MnCl2 (manganese(II) chloride) (C2/m, No. 12) by vdW-DF-cx -> largest spin moment on one atom 4.574 μB
Cs2Co2ZnO4 (C2/c, No. 15) by DFT-r2SCAN -> largest spin moment on one atom 2.530 μB
MnNiP2S6 (C2, No. 5) by DFT (LDA) -> largest spin moment on one atom 3.867 μB
Fe2Se3O9 (P6_3/m, No. 176), uniaxially strained by +3% along [0001] by LDA+U (remark: not the ground state) -> largest spin moment on one atom 4.244 μB
spinel iron chromite by DFT-PBE -> largest spin moment on one atom 3.329 μB
MnZnSe2 (P-3m1) by DFT-r2SCAN -> largest spin moment on one atom 4.383 μB
Ba2Ni3F10 (C2/m, No. 12) by PBE+U -> largest spin moment on one atom 1.840 μB
LiCuCoO2 (Pnma, No. 62) by DFT-r2SCAN -> largest spin moment on one atom 2.570 μB
Mn4BO7 (P6_3, No. 173) by PBE+U -> largest spin moment on one atom 4.460 μB
GdAlO3 (gadolinium aluminate) (P3m1, No. 156) by DFT (LDA) -> largest spin moment on one atom 6.853 μB [expt.: GdAlO3 (Pnma): ordered moment = 6.1 μB (for Gd, below 0.83 of the Néel temperature, neutron diffraction)]
MnNb2O6 (manganese niobate) (P4_2/mnm, No. 136) by DFT-r2SCAN -> largest spin moment on one atom 4.375 μB
Ba3IrCr2O9 (P63/mmc) by PBE+U -> largest spin moment on one atom 2.790 μB
KMnS2 (C2/c, No. 15), uniaxially strained by +1.6% along [100] by DFT-PBEsol -> largest spin moment on one atom 1.683 μB
MnCo3PbGa3 (R3, No. 146), ε_biax = +2% in the (0001) plane, all other strains zero by PW91 -> largest spin moment on one atom 3.142 μB
Ba2TiRuO6 (P4/mmm, No. 123), ε_biax = -1.5% in the (001) plane, all other strains zero by DFT (LDA) (remark: doubtful) -> largest spin moment on one atom 0.000 μB
CaMnSnO4 (Imma, No. 74), uniaxial [100] strain of +3%, laterally clamped by DFT (LDA) -> largest spin moment on one atom 4.383 μB, energy relative to the unstrained cell 8.298 meV/atom, uniaxial stress, positive in tension 6.505 GPa
Ti3VO8 (Cmmm, No. 65), initial space group Cmmm, variant 1 by DFT-PBE -> largest spin moment on one atom 0.679 μB
SnFe3Mn4O12 (Im-3, No. 204) by DFT-r2SCAN -> largest spin moment on one atom 4.000 μB
CaVCl5 (C2/c, No. 15) by DFT-PBE -> largest spin moment on one atom 1.826 μB
CdMn2SiO6 (P-3m1, No. 164) by optB88-vdW (remark: not the ground state) -> largest spin moment on one atom 3.514 μB
ScBi4Mn3O12 (C2, No. 5) by PBE+U -> largest spin moment on one atom 3.940 μB
pyrochlore Y2Mn2O7, AFM, alternating (001) planes by PBEsol+U -> largest spin moment on one atom 2.827 μB
MgCo7O8 (P3m1, No. 156) by DFT-PBE (remark: not the ground state) -> largest spin moment on one atom 2.547 μB
EuPtSn (Pnma, No. 62) by PBE+U -> largest spin moment on one atom 6.730 μB
RbNiCl3 (rubidium nickel chloride) (P6_3/mmc, No. 194), biaxially strained by -3% in the (0001) plane by DFT-PBE -> largest spin moment on one atom 1.484 μB, energy relative to the unstrained cell 6.660 meV/atom, mean in-plane stress, positive in tension -1.340 GPa [expt.: unstrained RbNiCl3 (P63/mmc): ordered moment = 1.2 μB (for Ni, neutron diffraction)]
ordered Ru2Ge0.5Si0.5 (P-6m2, No. 187), 6 GPa by DFT-PBEsol (remark: doubtful) -> largest spin moment on one atom 0.001 μB, spin polarisation near the Fermi level -14.52 %
Pb2FeTaO6 (lead iron tantalate) (Pmm2, No. 25), ε_biax = +2% in the (010) plane, all other strains zero by rSCAN (remark: not the ground state) -> largest spin moment on one atom 4.111 μB [expt.: unstrained Pb2FeTaO6 (alloy, R3m): ordered moment = 3.08 μB (for Fe, 10 K, neutron powder diffraction)]
RbFeSiO4 (Pna21) by DFT-r2SCAN -> largest spin moment on one atom 4.060 μB
brucite-type H2NiO2, biaxially strained by +1.5% in the (0001) plane by r2SCAN+rVV10 -> largest spin moment on one atom 1.690 μB, energy relative to the unstrained cell 2.301 meV/atom, mean in-plane stress, positive in tension 3.600 GPa [expt.: unstrained H2NiO2 (beta, brucite type, P-3m1): ordered moment = 2 μB (powder, for Ni, neutron diffraction)]
Rb2KMn3F9 (P6_3/mmc, No. 194) by DFT-r2SCAN -> largest spin moment on one atom 4.590 μB
Cr5Te8 (P-3m1), at 2 GPa by DFT-HSE06 -> largest spin moment on one atom 3.453 μB
LiTi2Fe6O13 (P1, No. 1) by PBE+U -> largest spin moment on one atom 4.330 μB